Calculated properties

Q: What does GGA-PBEsol give for LiIrGa2 (Fm-3m)?
A: The bulk modulus is 140 GPa.

Task: estimate the DFT-LDA result for BrCl2K (P63/mmc, hexagonal).
Answer: cell volume per atom 37 Å³/atom

Q: What does OFR2 give for AlB2LuO6 (R-3, rhombohedral)?
A: The cell volume per atom is 9 Å³/atom.

Q: What does r²SCAN give for delafossite AlCuO2 (R-3m, rhombohedral) (remark: without LO-TO splitting)?
A: The maximum zone-center phonon frequency (no LO-TO splitting) is 773 cm-1.
In experiments on it, the highest zone-centre phonon is 767 cm⁻¹ (delafossite, powder, Raman spectroscopy).

Q: What does GGA-PBEsol give for aluminum scandium indium nitride (AlScIn2N4) (C2/m, monoclinic)?
A: The electron effective mass m* is 0.19 m_0.

Task: estimate the HSE result for intermetallic Pd3Cd (R-3m, rhombohedral).
Answer: calculated bandgap energy 0.0 eV

Task: estimate the PET-OMat-S (machine-learned potential) result for AsIn4P3 (Pm-3m, cubic) (+2% strain along the [110] axis, no transverse cell relaxation) (remark: without LO-TO splitting).
Answer: maximum zone-center phonon frequency (no LO-TO splitting) 217 cm-1

Q: What does r²SCAN+rVV10 give for AsF6NiRb (P3, trigonal)?
A: The formation energy from the elements is -2.4 eV per atom.

Task: estimate the GGA-PBEsol result for titanium molybdenum nitride (TiMoN) (P4/nmm, tetragonal).
Answer: cell volume per atom 12 Å³/atom

Task: estimate the SevenNet-0 (machine-learned potential) result for manganese platinum nitride (Mn3PtN) (P-4m2, tetragonal) (remark: doubtful).
Answer: G_VRH 36.63 GPa, Young's modulus (Voigt–Reuss–Hill average) 101.6 GPa, Voigt-Reuss-Hill Poisson ratio ν_VRH 0.387, longitudinal sound velocity v_l (polycrystalline) 4.438 km s⁻¹, polycrystalline transverse sound velocity 1.904 km s⁻¹ and Θ_D (elastic) 277.6 K

Q: What does GGA-PBEsol give for BaVN3 (Cmcm) (at 4 GPa)?
A: The cell volume per atom is 15 Å³/atom.

Task: estimate the r²SCAN+SOC result for La3Y3In2GaGe3 (C2).
Answer: formation energy from the elements -0.8 eV per atom

Task: estimate the SCAN result for intermetallic Nb6PdPt (Pm-3, cubic) (remark: doubtful: it includes the strain energy of another functional's geometry).
Answer: formation energy from the elements -0.4 eV per atom

Task: estimate the rev-vdW-DF2 result for platinum cobalt nickel germanide (PtCo2NiGe2) (Pmm2, orthorhombic).
Answer: DOS within ~0.4 eV of E_F 0.971 states/eV per atom, degree of spin polarisation around E_F -45.29 % and largest on-site spin moment 0.846 μ_B

Task: estimate the GGA-PBEsol result for sodium lithium magnesium telluride (NaLiMgTe2) (P3m1, trigonal).
Answer: bulk modulus 25 GPa

Task: estimate the revTPSS result for Br4Cl2PbRbSb (C2, monoclinic) (remark: doubtful: it includes the strain energy of another functional's geometry).
Answer: formation energy from the elements -1.1 eV per atom

Task: estimate the HSE06+D3 result for magnesium vanadium iodide (Mg2VI6) (P-31m, trigonal).
Answer: cell volume per atom 35 Å³/atom

Task: estimate the MS1 result for cesium gold sulfide (CsAu3S2) (P-3m1, trigonal).
Answer: calculated bandgap energy 2.2 eV

Q: What does vdW-DF-cx give for intermetallic Zr6PdIn (Pm-3, cubic)?
A: The formation energy from the elements is -0.3 eV per atom.

Q: What does GGA-PBEsol give for barium cadmium hydride (Ba2CdH6) (Fm-3m, cubic) (remark: without LO-TO splitting)?
A: The maximum zone-center phonon frequency (no LO-TO splitting) is 1189 cm-1.

Task: estimate the r²SCAN+rVV10+SOC result for lanthanum lutetium yttrium oxide (LaLuY2O6) (Pm, monoclinic).
Answer: calculated direct band gap 4.436 eV

Q: What does GGA-PBEsol give for InMnVF6 (P312)?
A: The C44 is 10.42 GPa, the largest on-site spin moment is 4.322 μ_B, the Voigt-Reuss-Hill Poisson ratio ν_VRH is 0.355, the longitudinal sound velocity v_l (polycrystalline) is 3.632 km s⁻¹, the polycrystalline transverse sound velocity is 1.721 km s⁻¹ and the Θ_D (elastic) is 226.6 K.

Task: estimate the Stillinger-Weber (force field) result for Cd2S2Se3Zn3 (R3m, rhombohedral) ((11-20) biaxial strain, ε = +1%).
Answer: lowest optical phonon frequency at Γ (imaginary shown as negative) 46.86 cm-1

Task: estimate the PET-OMat-S (machine-learned potential) result for scandium silver carbide (Sc2Ag2C) (R-3m, rhombohedral).
Answer: G_VRH 34.21 GPa, Young's modulus (Voigt–Reuss–Hill average) 89.88 GPa, C11 131.4 GPa, C12 52.84 GPa, C13 53.39 GPa and C33 142.1 GPa

Task: estimate the DFT-LDA result for intermetallic CrMo (Fd-3m, cubic).
Answer: formation energy from the elements 0.1 eV per atom

Q: What does HSE give for lithium barium magnesium germanide (Li2BaMg2Ge2) (R-3m, rhombohedral)?
A: The cell volume per atom is 23 Å³/atom.
Measurements on it find a volume of 22.88 Å³/atom (298 K, diffraction).

Task: estimate the r²SCAN result for Ga6Sb3SeS2 (C2/m).
Answer: formation energy from the elements -0.1 eV per atom

Q: What does DFT-LDA give for S2Se4Zr3 (R3, rhombohedral) (at 1 GPa)?
A: The cell volume per atom is 22 Å³/atom.

Q: What does GGA-PBEsol give for Ga2Al3P3As2 (Imm2) (remark: doubtful)?
A: The electron effective mass m* is 0.36 m_0.

Task: estimate the GGA-PBEsol result for indium gallium antimonide (In4GaSb5) (R3m, rhombohedral) (remark: without LO-TO splitting).
Answer: maximum zone-center phonon frequency (no LO-TO splitting) 203 cm-1

Task: estimate the MACE-MPA-0 (machine-learned potential) result for Ag2BaCd4SrZn2 (Amm2, orthorhombic).
Answer: bulk modulus 35 GPa

Task: estimate the HSE result for NbRh2Al3 (P4/mmm) (-1% biaxial strain in the (001) plane).
Answer: calculated bandgap energy 0.0 eV